Computed values

With PBEsol, we obtain for Pb$_2$InPd$_2$RuMg$_3$ in Amm2, #38 an atomic volume of 19.1 Å³ per atom.
Calculations on Nb$_6$Ti$_7$Li$_2$O$_{30}$ in P3, #143 (-4.5% strain along [1$\bar{1}$00], no Poisson relaxation) with SCAN+rVV10 (remark: doubtful) yield a CBM effective mass of 2.99 m₀.
Calculations on anti-ThCr2Si2-type BiDy$_2$O$_2$ (P = 10 GPa) with PBEsol+SOC yield a net spin moment of 1.93 μ_B/atom.
Calculations on AlMn$_3$Ta$_2$ in P4/mmm, #123 with MACE-MPA-0 (machine-learned potential) yield an atomic volume of 13.9 Å³ per atom.
With rev-vdW-DF2, we obtain for SnSb$_2$Te$_4$ in R$\bar{3}$m, #166 (P = 1.5 GPa) an atomic volume of 31.5 Å³ per atom. In the lab, SnSb2Te4 (R-3m) at ambient pressure shows a volume of 31.94 Å³/atom (diffraction).
Calculations on AgCuIn2Te4 (silver copper indium telluride) in I-4 with HSE06 (remark: doubtful: it includes the strain energy of another functional's geometry) yield an E$_{form}$ of -0.42 eV atom⁻¹.
With WC, we obtain for CdPdZrMg in F$\bar{4}$3m, #216 an electronic density of states near the Fermi level (within about 0.2 eV) of 0.515 states/eV per atom and a mean Fermi velocity ⟨v$_F$⟩ of 4.179 10⁵ m/s.
Calculations on FeSc$_2$Mg in P4/mmm, #123 ((001)-plane biaxial strain: -1%) with HSE12 yield an elastic strain energy of 2.194 meV per atom and an average in-plane stress (tensile positive) of -1.775 GPa.
With rev-vdW-DF2, we obtain for carbon ditelluride (CTe$_2$) in Pa$\bar{3}$, #205 a compression modulus of 8 GPa.
Calculations on Cd3MnS3Se in P4/mmm with PET-OMat-S (machine-learned potential) (remark: not the ground state) yield an atomic volume of 20.8 Å³ per atom.
Calculations on CdGaInO$_4$ in R3m, #160 with MS2 yield an orientationally averaged effective hole mass (harmonic average) of 1.088 m₀.
With PBEsol+U, we obtain for AgGdOSe in P4/nmm, #129 a net spin moment of 1.75 μ_B/atom.